Calculated properties

Compound; Symmetry; Case; Functional; Remark; Result; observed
ZnTe; P6422; Hg substituting for Zn, 1 in 12; r²SCAN0; -; "calculated largest energy gap near the Fermi level 2.088 eV; calculated energy separation between the highest filled and lowest empty states 2.088 eV"; undoped ZnTe (phase not stated): band gap = 2.25 eV (direct, mainly room-temperature values)
CuHg2GaSe4; I-4, tetragonal; substitutional Sn impurity at the Ga site (Sn_Ga), 1/5 substitution; HSE06; -; "calculated largest energy gap near the Fermi level 0.231 eV; calculated energy separation between the highest filled and lowest empty states 0.000 eV"; -
Cu2CdGeSe4 (copper cadmium germanium selenide); Pc, monoclinic; neutral antisite Ge on the Cd sublattice (Ge_Cd), 32-site supercell; PBEsol; doubtful; calculated largest energy gap near the Fermi level 0.230 eV; undoped Cu2CdGeSe4 (I-42m): band gap = 1.14 eV (powder, external quantum efficiency edge)
YAlN2; P-4m2, tetragonal; -; LDA; -; "calculated largest energy gap near the Fermi level 0.790 eV; calculated energy separation between the highest filled and lowest empty states 0.790 eV"; -
Na2CdSnTe4; I-4; Bi substituting for Sn, 1 in 4; TASK; -; "calculated largest energy gap near the Fermi level 1.331 eV; calculated energy separation between the highest filled and lowest empty states 0.341 eV"; -
SrNiTeO6; P312, trigonal; -; PBEsol; -; "calculated largest energy gap near the Fermi level 1.186 eV; calculated energy separation between the highest filled and lowest empty states 1.186 eV"; -
La3NbO7; Cmcm, orthorhombic; substitutional Bi impurity at the Nb site (Bi_Nb), 1/4 substitution; PBE0; -; "calculated largest energy gap near the Fermi level 4.592 eV; calculated energy separation between the highest filled and lowest empty states 4.592 eV"; undoped La3NbO7 (phase not stated): band gap = 3.9 eV (powder)
CaZn7O8; P3m1, trigonal; -; HSE06; -; "calculated largest energy gap near the Fermi level 2.782 eV; calculated energy separation between the highest filled and lowest empty states 2.782 eV"; -
Rb2NaTlF6; Fm-3m, cubic; neutral Tl vacancy (V_Tl), 40-site supercell; PBEsol; -; calculated largest energy gap near the Fermi level 3.849 eV; -
Ag3AsO4 (silver orthoarsenate); P-1, triclinic; neutral O vacancy (V_O) (site 2 of 4), 32-site supercell; PBEsol; -; "calculated largest energy gap near the Fermi level 0.696 eV; calculated energy separation between the highest filled and lowest empty states 0.696 eV"; undoped Ag3AsO4 (P-43n): band gap = 1.55 eV (powder, diffuse reflectance)
SiO2; C2/m; Ge substituting for O (site 8 of 8), 1 in 24; HSE12s; -; "calculated largest energy gap near the Fermi level 3.243 eV; calculated energy separation between the highest filled and lowest empty states 3.243 eV"; undoped SiO2 (phase not stated): band gap = 9.0 eV (indirect)
MgCd2ZnSe4; P3m1, trigonal; substitutional Bi impurity at the Se site (Bi_Se) (next to 3 Mg and 1 Zn), 1/16 substitution; r2SCAN; doubtful: the moment doesn't fit the electron count, so bands are partly filled on this k-mesh; "calculated largest energy gap near the Fermi level 0.413 eV; calculated energy separation between the highest filled and lowest empty states 0.000 eV"; -
LiC2O2; C2/m, monoclinic; -; PBE0; -; "calculated largest energy gap near the Fermi level 4.482 eV; calculated energy separation between the highest filled and lowest empty states 4.482 eV"; -
Ba5SnS6; C2/m, monoclinic; -; optB88-vdW; -; "calculated largest energy gap near the Fermi level 2.273 eV; calculated energy separation between the highest filled and lowest empty states 2.273 eV"; -
LiVF6; C2/m; O substituting for F (site 2 of 2), 4.17% O; AM05; -; "calculated largest energy gap near the Fermi level 1.586 eV; calculated energy separation between the highest filled and lowest empty states 0.640 eV"; -
cubic indium(III) phosphide; F-43m, cubic; -; HSE06; -; "calculated largest energy gap near the Fermi level 1.373 eV; calculated energy separation between the highest filled and lowest empty states 1.373 eV"; band gap = 1.35 eV (sphalerite, at Γ)
Bi2SO6; C2/c, monoclinic; substitutional Se impurity at the S site (Se_S), 1/4 substitution; PBEsol; -; "calculated largest energy gap near the Fermi level 2.505 eV; calculated energy separation between the highest filled and lowest empty states 2.505 eV"; -
Ag2InAsTe4; I-4, tetragonal; substitutional P impurity at the As site (P_As), 1/4 substitution; RS-DDH; -; "calculated largest energy gap near the Fermi level 0.882 eV; calculated energy separation between the highest filled and lowest empty states 0.882 eV"; -
SnSSe; P63mc, hexagonal; -; r2SCAN; -; "calculated largest energy gap near the Fermi level 1.072 eV; calculated energy separation between the highest filled and lowest empty states 1.072 eV"; SnSSe (alloy, P-3m1): band gap = 1.59 eV (nanostructure, diffuse reflectance)
ZB gallium(III) arsenide; -; substitutional vanadium impurity at the Ga site, 1/16 substitution; HSE06; -; "calculated largest energy gap near the Fermi level 1.635 eV; calculated energy separation between the highest filled and lowest empty states 1.635 eV; net magnetic moment of the simulation cell (spin only) 2 μB; largest local magnetic moment (spin contribution) 2.014 μB"; undoped GaAs (cubic, F-43m): band gap = 1.42 eV (direct)
minium (lead tetroxide); -; substitutional Na impurity at the Pb site (Na_Pb) (6-fold site), 1/12 substitution; vdW-DF3-opt2; -; "calculated largest energy gap near the Fermi level 1.091 eV; calculated energy separation between the highest filled and lowest empty states 0.000 eV"; undoped Pb3O4 (red lead, P42/mbc): band gap = 2.14 eV
CdS; Cm; -; HSE06; -; "calculated largest energy gap near the Fermi level 2.132 eV; calculated energy separation between the highest filled and lowest empty states 2.132 eV"; CdS (wurtzite, P63mc): band gap = 2.5 eV
Mg2CdZn3S6; Cm, monoclinic; neutral interstitial Cd (Cd_i), 24-site supercell; HSE06; -; "calculated largest energy gap near the Fermi level 1.597 eV; calculated energy separation between the highest filled and lowest empty states 1.316 eV"; -
Na2Ga2GeS6; Fdd2, orthorhombic; substitutional Si impurity at the Ge site (Si_Ge), 1/4 substitution; TASK; -; "calculated largest energy gap near the Fermi level 3.982 eV; calculated energy separation between the highest filled and lowest empty states 3.982 eV"; undoped Na2Ga2GeS6 (orthorhombic, Fdd2): band gap = 3.29 eV
HfZrO4 (HZO); I41/amd, tetragonal; -; DD-PBE0; -; "calculated largest energy gap near the Fermi level 5.202 eV; calculated energy separation between the highest filled and lowest empty states 5.202 eV"; -
stannite Cu2ZnSiTe4; -; substitutional Na impurity at the Cu site (Na_Cu), 1/10 substitution; HSE06; -; "calculated largest energy gap near the Fermi level 1.201 eV; calculated energy separation between the highest filled and lowest empty states 1.201 eV"; undoped Cu2ZnSiTe4 (stannite, I-42m): band gap = 1.47 eV (300 K, direct)
Ba4P2S; I41/amd, tetragonal; neutral Ba vacancy (V_Ba), 28-site supercell; HSE06; -; "calculated largest energy gap near the Fermi level 0.835 eV; calculated energy separation between the highest filled and lowest empty states 0.222 eV; net magnetic moment of the simulation cell (spin only) 2 μB"; -
Ga7P4As2Sb; Cm; neutral Ga vacancy (site 2 of 7), 42-atom cell; HSE06; -; "calculated largest energy gap near the Fermi level 0.450 eV; calculated energy separation between the highest filled and lowest empty states 0.000 eV; largest local magnetic moment (spin contribution) 0.267 μB"; -
MgAl6HfN8; C2/m, monoclinic; substitutional O impurity at the N site (O_N) (site 2 of 4), 1/16 substitution; HSE06; -; "calculated largest energy gap near the Fermi level 1.992 eV; calculated energy separation between the highest filled and lowest empty states 0.000 eV"; -
Rb2MnSe2; Ibam, orthorhombic; -; r²SCAN+rVV10; not the ground state; "calculated largest energy gap near the Fermi level 1.806 eV; calculated energy separation between the highest filled and lowest empty states 1.806 eV"; -
In2GaAlN4; Amm2, orthorhombic; neutral Al vacancy (V_Al), 32-site supercell; PBEsol; doubtful: the cell, or its vacuum, may be too small for this result; "calculated largest energy gap near the Fermi level 0.542 eV; calculated energy separation between the highest filled and lowest empty states 0.000 eV"; -
RbK3Cu2As2; Pm, monoclinic; substitutional Ag impurity at the Cu site (Ag_Cu), 1/8 substitution; HSE06; -; "calculated largest energy gap near the Fermi level 1.752 eV; calculated energy separation between the highest filled and lowest empty states 1.752 eV"; -